Computed values

Q: What does GW (G0W0@r2SCAN) give for ZrMgN2 in R-3m, #166 (+1% (0001) biaxial strain)?
A: The calculated band gap is 1.9 eV.

Task: estimate the HSE06 hybrid DFT result for AlScB2N4 in Pm, #6.
Answer: calculated band gap 3.6 eV

Q: What does HSEsol give for B3N2P in C222, #21?
A: The calculated band gap is 2.3 eV.

Q: What does HISS+SOC give for Pt2TaS2Se4 in P3m1, #156?
A: The calculated band gap is 0.0 eV.

Task: estimate the HSEsol result for MgNa2SiSe4 in I-42m, #121.
Answer: calculated band gap 3.0 eV

Q: What does HSE06 hybrid DFT give for Al3GaAs3Sb in Cm, #8 (-1.5% (100) biaxial strain)?
A: The calculated band gap is 1.4 eV.

Task: estimate the mTASK result for Cd3MgS2Se2 in R3m, #160 (+2% biaxial strain parallel to (0001), zero out-of-plane strain).
Answer: calculated band gap 1.3 eV

Task: estimate the GW (G0W0@r2SCAN) result for Zn3Hg2SSe4 in R3m, #160 (+1.2% (11-20) biaxial strain).
Answer: calculated band gap 0.6 eV

Experimentally, AgSbO3 (R-3) has an optical gap of 2.5 eV (at room temperature, by spectroscopic ellipsometry, on a pressed pellet).
Q: What does r2SCAN meta-GGA give for AgSbO3 in C2/m, #12 (remark: doubtful)?
A: The calculated band gap is 0.7 eV.

Q: What does GW (G0W0@PBEsol) give for Zn2K3RbAs2H2 in Pm, #6 (under uniaxial strain of -1.2% in the [001] direction)?
A: The calculated band gap is 2.5 eV.

Q: What does HSE06 hybrid DFT give for CsBa2NaCl6 in R3, #146?
A: The calculated band gap is 6.4 eV.

Task: estimate the HSE06 hybrid DFT result for Ta2MoZn in P4/mmm.
Answer: calculated band gap 0.0 eV

Q: What does GW (G0W0@HSE06) give for TeS2 in P-3m1, #164?
A: The calculated band gap is 0.7 eV.

Q: What does vdW-DF3-opt1 give for Al2Cl2IBr3 in P1, #1?
A: The calculated band gap is 3.0 eV.

Task: estimate the PBEsol+D3 result for Zn3MgSe4 in P-43m, #215.
Answer: calculated band gap 1.6 eV

Q: What does evGW0@r2SCAN give for Sr5AsP7 in Cm?
A: The calculated band gap is 2.0 eV.

Task: estimate the SCAN+rVV10 result for CoMo2Nb3 in P4/mmm, #123.
Answer: calculated band gap 0.0 eV

Q: What does HSE06 hybrid DFT give for Hg5S4Se in I-4?
A: The calculated band gap is 0.3 eV.

Q: What does GGA-PBEsol give for Ca3BaTe4 in Cmmm, #65?
A: The calculated band gap is 1.3 eV.

Task: estimate the AM05+SOC result for Co2PdAl3 in P4/mmm.
Answer: calculated band gap 0.0 eV

Q: What does GGA-PBEsol give for CaMgZn2Al in I-4m2 (+0.75% biaxial strain in the (001) plane)?
A: The calculated band gap is 0.0 eV.

Task: estimate the HSE06 hybrid DFT result for ScW in P4/nmm (on the lattice of TiW).
Answer: calculated band gap 0.0 eV

Task: estimate the HSE06 hybrid DFT result for NiCuBa2Ge6 in Amm2, #38 (at 2 gigapascals).
Answer: calculated band gap 0.0 eV

Task: estimate the GGA-PBEsol result for NiRhZr6 in Pm-3, #200 (lattice fixed to that of Nb6RhNi).
Answer: calculated band gap 0.0 eV